{"formula": "Zr6CBr12", "sg": "R-3, No. 148", "xc": "DFT-HSE06", "computed band gap E_g [eV]": 0.82}
{"formula": "Ga2Te5", "sg": "I4/m, No. 87", "xc": "DFT-HSE06", "computed min. direct gap [eV]": 1.55, "bandgap calculated with spin–orbit coupling (SOC) [eV]": 1.44, "observed": "Ga2Te5 (I4/m): smallest direct gap 1.36 eV (film, optical absorption corrected for scattering)"}
{"formula": "Rh2Te5", "sg": "P-1", "xc": "r²SCAN+rVV10", "calculated density [g/cm^3]": 8.22, "decomposition energy ΔE_d (compound minus competing phases) [meV/atom]": 16, "atomization energy per atom [eV per atom]": 3.86, "density of states at the Fermi level [per eV per atom]": 0.44, "observed": "Rh2Te5 (phase not stated): density 8.43 g/cm³"}
{"formula": "AlSi4C4N", "sg": "R3m, No. 160", "xc": "DFT-r2SCAN", "calculated density [g/cm^3]": 3.23, "atomization energy per atom [eV per atom]": 6.29}
{"formula": "Cs3Bi2V2O12As", "sg": "C2/c, No. 15", "xc": "DFT-PBEsol", "compression modulus [GPa]": 41}
{"formula": "LaCaSiI3", "sg": "P3m1, No. 156", "xc": "DFT-r2SCAN", "computed band gap E_g [eV]": 0.00}
{"formula": "Cr2PbTl2O8", "sg": "R-3m, No. 166", "xc": "the Bethe-Salpeter equation (on r²SCAN's bands)", "BSE-calculated electron–hole binding energy of the lowest-lying spin-singlet exciton [eV]": 0.870, "E(S_1) − E(T_1) [meV]": 365.9, "oscillator strength of the first bright exciton along its strongest polarization direction [per nm³]": 0.9, "first bright exciton's total oscillator strength [per nm³]": 0.58, "splitting between the lowest singlet and the first non-dark singlet [meV]": 63, "splitting between the lowest singlet and the lowest bright exciton [meV]": 63}
{"formula": "CsNdCuTe3", "sg": "Cmc21", "xc": "DFT-r2SCAN", "energy width of the hyperbolic regime [eV]": 0.32, "C*_ab": 10, "perceptual lightness L*": 54, "red–green coordinate a*": 1, "color coordinate b*": -10, "lowest principal plasma energy [eV]": 0.41}
{"formula": "Y3O4I", "sg": "P4/mmm, No. 123", "xc": "DFT-r2SCAN", "modulus of rigidity (G) [GPa]": 26, "Young's modulus of elasticity [GPa]": 70}
{"formula": "Y2Si3O3N4", "sg": "P-421m, No. 113", "xc": "DFT-r2SCAN", "modulus of rigidity (G) [GPa]": 102, "Young's modulus of elasticity [GPa]": 255}
{"formula": "TlAg5Se", "sg": "P4/nmm, No. 129", "xc": "rev-vdW-DF2", "volume per atom [A^3/atom]": 20.6}
{"formula": "Cu2CsBr3(110)", "sg": "Cmcm, No. 63", "xc": "r²SCAN+rVV10", "surface formation energy [J/m²]": 0.20}
{"formula": "MoAs2Te2", "sg": "R3m, No. 160", "xc": "r²SCAN+rVV10", "net spin moment [μ_B/atom]": 0.00}
{"formula": "TiTe3", "sg": "P21/m, No. 11", "xc": "r²SCAN+rVV10", "calculated density [g/cm^3]": 6.53, "decomposition energy ΔE_d (compound minus competing phases) [meV/atom]": 42, "atomization energy per atom [eV per atom]": 3.66, "density of states at the Fermi level [per eV per atom]": 0.34}
{"formula": "RuWB4", "sg": "Pmma, No. 51", "xc": "DFT-r2SCAN", "volume per atom [A^3/atom]": 9.2}
{"formula": "delafossite InCuO2", "xc": "DFT-HSE06", "computed band gap E_g [eV]": 1.71}
{"formula": "Sn2Ta5Ge", "sg": "I4/mcm, No. 140", "xc": "r²SCAN+rVV10", "calculated density [g/cm^3]": 14.06, "atomization energy per atom [eV per atom]": 6.68, "density of states at the Fermi level [per eV per atom]": 0.444}
{"formula": "Pt2MgBaO6", "sg": "Cmcm, No. 63", "xc": "DFT-r2SCAN", "calculated density [g/cm^3]": 7.15, "decomposition energy ΔE_d (compound minus competing phases) [meV/atom]": -25, "atomization energy per atom [eV per atom]": 4.91}
{"formula": "FeHfSb", "sg": "F-43m, No. 216", "xc": "DFT-r2SCAN", "net spin moment [μ_B/atom]": 0.33}
{"formula": "AlLiS2(100)", "sg": "P-4m2, No. 115", "xc": "DFT-r2SCAN", "surface formation energy [J/m²]": 0.67}
{"formula": "BeSeO4", "sg": "C2221, No. 20", "xc": "r²SCAN+rVV10", "calculated density [g/cm^3]": 3.53, "decomposition energy ΔE_d (compound minus competing phases) [meV/atom]": 6, "atomization energy per atom [eV per atom]": 4.46}
{"formula": "Ag2V2Te3", "sg": "P63/mmc", "case": "temperature: 300", "xc": "Boltzmann equation in the hybrid HSE06", "mean relative phonon linewidth at 300 K (BTE, HSE06) [%]": 6.42, "off-diagonal fraction κ_OD/κ_L at 300 K from phonon Boltzmann transport at the HSE06 level [%]": 20.11}
{"formula": "W12Si23Bi4As", "sg": "P4/nmm", "xc": "DFT-r2SCAN", "volume per atom [A^3/atom]": 15.6}
{"formula": "Zn2HgCs2SiTe6", "sg": "C2/c, No. 15", "xc": "r²SCAN+rVV10", "net spin moment [μ_B/atom]": 0.00}